Simulation summary

## low-pressure Mg3BN3, -0.75% biaxial strain in the (0001) plane
hybrid DFT (HSE06) results
computed band gap Eg: 2.7 eV

## LiIrBiAsO6 in No. 146
DFT-PBEsol results
remark: doubtful: the cell and its end members may not have kept one structure
ΔE_mix vs. R3 LiIrBi2O6 and R3 LiIrAs2O6: -50.56 meV atom⁻¹

## Mg2Pb3S3Se2 in No. 166, +1% biaxial strain in the (10-10) plane
MACE-MPA-0 (machine-learned potential) results
mean atomic volume: 25 Å³/atom

## SnS (tin sulfide) in No. 62
optB86b-vdW results
mean atomic volume: 24 Å³/atom
observed: volume = 24.54 Å³/atom (diffraction)

## Mg2Si2P2SbAs in P1
DFT (r2SCAN) results
electron effective mass m*: 0.31 m_0

## NbPd2Sn intermetallic in No. 225
vdW-DF3-opt2 results
mean density of states in a window of roughly ±0.2 eV centred on EF: 0.706 states/eV per atom
average Fermi velocity: 3.814 10⁵ m/s

## SrPdPt2O6 (strontium palladium platinum oxide) in No. 65, +1.5% biaxial strain in the (100) plane
DFT-PBEsol results
mean atomic volume: 12 Å³/atom

## Rb4AlGa3Si2Ge2 in No. 44, +1.6% uniaxial strain along [001]
r2SCAN50 results
remark: doubtful: the k-mesh, or the interpolation on it, may be too coarse
computed minimum direct energy gap: 2.308 eV

## LiTiNO in No. 59
MACE-MPA-0+D3(BJ) (machine-learned potential) results
lowest Γ-point phonon frequency excluding acoustic modes (imaginary reported as negative): 93.67 cm⁻¹

## Hf3ZrIn2 intermetallic in No. 164
DFT-PBEsol results
mean atomic volume: 21 Å³/atom

## CaCdF4 (calcium cadmium fluoride) in No. 141
DSH results
computed minimum direct energy gap: 9.889 eV

## Mg2LiGaS4 (magnesium lithium gallium sulfide) in No. 121
DFT (r2SCAN) results
density ρ: 2.453 g/cm^3
mean distance to the closest neighbouring atom: 2.348 Å
lattice parameter along the a axis: 5.647 Å
c: 10.76 Å
average nearest-neighbor distance at the 4-coordinate Li site: 2.467 Å

## Zn2SSe in No. 160
DFT (LDA) results
mean atomic volume: 20 Å³/atom

## BaRh2GeAs in No. 107
DFT-PBEsol results
mean density of states in a window of roughly ±0.2 eV centred on EF: 0.458 states/eV per atom
G_VRH: 43.57 GPa
aggregate Young's modulus Y (VRH): 110.5 GPa
c11: 159.1 GPa
c12: 65.37 GPa
c13: 55.09 GPa

## KSc2NbO6 (potassium scandium niobium oxide) in No. 146
DFT-PBEsol results
remark: without LO-TO splitting
highest phonon wavenumber at q = 0 (without LO–TO splitting): 718 cm⁻¹

## InSb3STe5 in No. 8
rVV10 results
remark: doubtful: the gap is so narrow that the bands may be crossed or inverted
computed band gap Eg: 0.1 eV

## SrMgAsI in R-3m
rVV10 results
lowest Γ-point phonon frequency excluding acoustic modes (imaginary reported as negative): 36.20 cm⁻¹

## Li2TiN2 (lithium titanium nitride) in No. 164
WC results
computed minimum direct energy gap: 1.468 eV

## TaPt2 intermetallic in No. 139
PET-MAD-S 1.6 (machine-learned potential) results
c44: 92.64 GPa
ν (Hill average): 0.387

## chalcopyrite ZnSnAs2 in I-42d, -2.4% uniaxial strain along [001], other dimensions held
PET-OMat-S+D3(BJ) (machine-learned potential) results
remark: without LO-TO splitting
highest phonon wavenumber at q = 0 (without LO–TO splitting): 251 cm⁻¹

## In4AlAsP4 in No. 160
DFT-PBEsol results
compression modulus: 68 GPa

## CrB-type HfPt
DFT-PBEsol results
enthalpy of formation: -1.1 eV/atom
observed: formation enthalpy = -1.171 eV/atom (experimental value quoted from Gachon et al.)

## MgCd3S2Se2 in No. 160
PET-OMat-S (machine-learned potential) results
G_VRH: 16.51 GPa
aggregate Young's modulus Y (VRH): 44.49 GPa
c11: 74.78 GPa
c12: 37.19 GPa
c13: 33.01 GPa
c33: 81.56 GPa

## TaN (tantalum nitride) in No. 109, +2.4% biaxial strain in the (001) plane, other dimensions held
WC results
computed minimum direct energy gap: 0.663 eV

## SrLu2S2H4 in No. 139
SOGGA results
compression modulus: 80 GPa

## ZrNbAl6 intermetallic in No. 65
DFT-PBEsol results
compression modulus: 120 GPa

## Li6ZrSn intermetallic in No. 38
DFT-PBEsol results
computed band gap Eg: 0.0 eV

## AlIn2Se2P2 in No. 12
HSE03 results
mean atomic volume: 22 Å³/atom

## ZnLa2 in Cmcm, on the lattice of MgLa2
hybrid DFT (HSE06) results
computed band gap Eg: 0.0 eV

## LaHfPt2Ge2 (lanthanum hafnium platinum germanide) in No. 164
DFT (r2SCAN) results
ρλ figure of merit for c-axis transport: 16.50 10⁻¹⁶ Ω m²

## Ta3In3Al2 intermetallic in No. 189
r2SCAN+SOC results
enthalpy of formation: 0.1 eV/atom

## TiMoRu2 in Cmcm
PET-OMat-S (machine-learned potential) results
mean atomic volume: 15 Å³/atom